- tungsten boride WB$_2$ [Pmmn]: TM near-Fermi-level density of states (DOS, window half-width ≈ 0.2 eV) 0.151 states/eV per atom
- Ir$_3$RhIn$_4$ intermetallic [Im$\bar{3}$m]: DFT-HSE06 near-Fermi-level density of states (DOS, window half-width ≈ 0.4 eV) 0.406 states/eV per atom, maximum zone-centre phonon frequency ω$_{max}$ of the modelled cell 201.8 cm^-1
- Y$_6$Zn$_4$AlGa intermetallic [C2/m]: SevenNet-0 (machine-learned potential) incompressibility 62 GPa
- LaTiPd$_2$ intermetallic [P4/mmm], in the unit cell of LaScPd$_2$: DFT-PBEsol ρ$_0$ × λ (∥ c) 13.37 10⁻¹⁶ Ω m²
- As$_3$Ga$_6$NP$_2$ [P3m1]: DFT-PBEsol elastic constant C$_{44}$ 40.43 GPa, Hill-averaged Poisson ratio 0.285, hardness (Vickers, empirical estimate) 6.134 GPa, isotropic aggregate V$_P$ 5.191 km/s, transverse wave speed c$_T$ in a polycrystalline solid 2.847 km/s, Θ$_D$ (elastic) 349.0 K
- Be2SSe [I-42d], at 15 GPa: DFT (LDA) volume per atom 13.2 A^3/atom
- TiZnAl intermetallic [P$\bar{6}$m2], in the unit cell of TiZnGa: optPBE-vdW resistivity–mean free path product in the basal plane 38.99 10⁻¹⁶ Ω m², ρ$_0$ × λ (∥ c) 8.897 10⁻¹⁶ Ω m²
- Hf4GaAlN2 [P-6m2]: DFT-r2SCAN room-temperature resistivity 23.4 uOhm cm
- stannite-type CdCu$_2$GeTe$_4$, at p = 1 GPa: r²SCAN+rVV10 volume per atom 27.7 A^3/atom
- vanadium phosphide VP [P$\bar{6}$m2]: LAK (remark: doubtful: the average over energy may be far from the value at the Fermi level itself, and can even change the other way) near-Fermi-level density of states (DOS, window half-width ≈ 0.4 eV) 0.413 states/eV per atom
- CsHg$_2$RbS$_4$Tl$_2$ [P2], biaxially strained by -0.5% in the (001) plane: DFT-PBEsol total energy per atom referenced to zero strain 0.089 meV atom⁻¹, mean in-plane stress (negative in compression) -0.084 GPa
- B19 NbPt: DFT-HSE06 near-Fermi-level density of states (DOS, window half-width ≈ 0.2 eV) 0.612 states/eV per atom, Fermi-surface average of v$_F$ 5.037 10⁵ m/s
- Br$_2$CsFSn [P2$_1$/m], at p = 1.5 GPa: r²SCAN+SOC volume per atom 29.5 A^3/atom
- CsF$_5$RbSb [Amm2], biaxially strained by -1.6% in the (100) plane: DFT-HSE06 calculated band-gap energy 6.17 eV
- NiAs-type MgTe [P6$_3$/mmc], under biaxial strain of +1.5% in the (0001) plane, other dimensions fixed: TPSSh calculated lowest direct bandgap 2.468 eV; vs expt.: unstrained MgTe (F-43m): band gap 3.6 eV
- tetragonal MgTl2SiTe4 [I-42m, tetragonal], +3% strain along [100], no Poisson relaxation: DFT-HSE06 calculated lowest direct bandgap 1.241 eV, total energy per atom referenced to zero strain 2.666 meV atom⁻¹, applied uniaxial stress (σ > 0 for tension) 0.833 GPa
- magnesium vanadium iodide MgV$_2$I$_6$ [C2/m]: rVV10 (remark: doubtful) hole effective mass m$_h$* harmonically averaged over directions 3.119 mₑ
- Al$_2$RuCu intermetallic [Fm$\bar{3}$m]: DFT-HSE06 lowest zone-center optical phonon frequency (negative if imaginary) 153.8 cm^-1
- calcium carbide Ca$_2$C$_3$ [Pnnm]: DFT-PBEsol average high-frequency dielectric constant 6.185, directionally averaged long-wavelength refractive index 2.487
- AsCa$_2$ClMg$_2$Se$_2$ [Imm2]: DFT-r2SCAN lowest zone-center optical phonon frequency (negative if imaginary) -39.42 cm^-1, average high-frequency dielectric constant 5.649, directionally averaged long-wavelength refractive index 2.377
- cesium potassium zinc phosphide CsKZn$_2$P$_2$ [P$\bar{3}$m1]: DFT-PBEsol volume per atom 25.6 A^3/atom
- In3GaP4 [R-3m]: DFT-HSE06 near-Fermi-level density of states (DOS, window half-width ≈ 0.2 eV) 0.413 states/eV per atom
- platinum palladium selenide PtPdSe$_4$ [C2/m], under biaxial strain of +1.5% in the (100) plane, other dimensions fixed: rVV10 (remark: without LO-TO splitting) highest optical phonon frequency at Γ 205 cm^-1
- ISeY [Pmmn], biaxially strained by -1% in the (001) plane: rVV10 calculated lowest direct bandgap 1.964 eV